{"formula": "AgBiP₂Se₆", "sg": "R3̄, No. 148", "case": "lattice parameters and atomic positions from r2SCAN+rVV10", "xc": "B3LYP", "remark": "it relaxed far from the starting structure", "calculated energy gap [eV]": 2.39, "experimental value": "band gap = 1.4 eV (powder, 295 K, diffuse reflectance)"}
{"formula": "marcasite-type RuSb₂", "sg": "Pnnm, No. 58", "case": "r2SCAN-optimized structure", "xc": "HSE06 with spin-orbit coupling", "calculated energy gap [eV]": 0.52, "experimental value": "band gap = 0.29 eV (marcasite, single crystal, electrical resistivity)"}
{"formula": "skutterudite RhSb₃", "xc": "rVV10", "calculated energy gap [eV]": 0.00}
{"formula": "Na₂ZnGe₂S₆", "sg": "Cc, No. 9", "case": "r2SCAN-optimized structure", "xc": "HSE06 hybrid DFT", "calculated energy gap [eV]": 3.50, "experimental value": "band gap = 3.25 eV"}
{"formula": "MgNb₂O₆", "sg": "Pbcn, No. 60", "xc": "r2SCAN+rVV10", "calculated energy gap [eV]": 4.11, "experimental value": "optical gap = 4.2 eV (single crystal, 15 K, optical absorption edge)"}
{"formula": "SrB6", "sg": "Pm-3m", "case": "on the r2SCAN structure", "xc": "mTASK", "calculated energy gap [eV]": 0.33, "experimental value": "band gap = 1.0 eV (cubic hexaboride (CaB6 type), 20 K, ARPES)"}
{"formula": "Cs₂AgF₄", "sg": "Cmce, No. 64", "case": "r2SCAN-optimized structure", "xc": "r2SCAN with its own U and V", "calculated energy gap [eV]": 2.91, "experimental value": "Cs2AgF4 (phase not stated): optical gap = 2.2 eV (optical absorption)"}
{"formula": "Pb5S2I6", "sg": "C2/m", "case": "on the r2SCAN+rVV10 structure", "xc": "r2SCAN0", "calculated energy gap [eV]": 3.34, "experimental value": "band gap = 1.73 eV (diffuse reflectance)"}